Simulation summary

BaPbHfZrO6 (Cm) | LDA | computed band gap: 3.47 eV
ZnZr3O (Pm-3m) | HSE12 | computed band gap: 0.00 eV
trigonal Se (#152), +3% uniaxial strain along [0001] | rVV10 (remark: without LO-TO splitting) | highest phonon wavenumber at q = 0 (without LO–TO splitting): 184 cm^-1 [measured: unstrained Se (chain-structured selenium, P3121): highest zone-centre phonon = 236 cm⁻¹ (powder, Raman spectroscopy)]
Sc-Mo compound ScMo5 (#12) | r2SCAN | DOS within ~0.2 eV of EF: 0.654 states/eV per atom
RbGaPH (P63mc) | mBEEF | heat of formation: -0.44 eV per atom
zinc sulfide (ZnS) (#156), -1% biaxial strain in the (10-10) plane | PBEsol | computed Eg (direct): 2.144 eV [measured: unstrained ZnS (zinc-blende, F-43m): band gap = 3.67 eV (298 K, direct, optical absorption)]
tetragonal YC2 | PBEsol (remark: without LO-TO splitting) | highest phonon wavenumber at q = 0 (without LO–TO splitting): 1647 cm^-1
Y-Sc-In compound YScIn6 (#123) | HSE06 | computed band gap: 0.00 eV
Ti2CuGe (P4/mmm), on the lattice of Ti2CuSn | r2SCAN | wavenumber of the lowest-lying optical phonon at the Brillouin zone centre (negative if imaginary): 99.58 cm^-1
Zn4SSe2Te (#115) | PET-OMat-S (machine-learned potential) | C44: 35.32 GPa | VRH Poisson's ratio: 0.289 | aggregate compressional wave velocity VP: 4.248 km s⁻¹ | isotropic aggregate VS: 2.313 km s⁻¹ | elastic-constant Debye temperature TD: 265.9 K
rubidium magnesium phosphide (Rb4MgP2) (#166) | SevenNet-0 (machine-learned potential) | heat of formation: -0.31 eV per atom
LiAgSO4 (I-4) | PBEsol (remark: without LO-TO splitting) | highest phonon wavenumber at q = 0 (without LO–TO splitting): 1042 cm^-1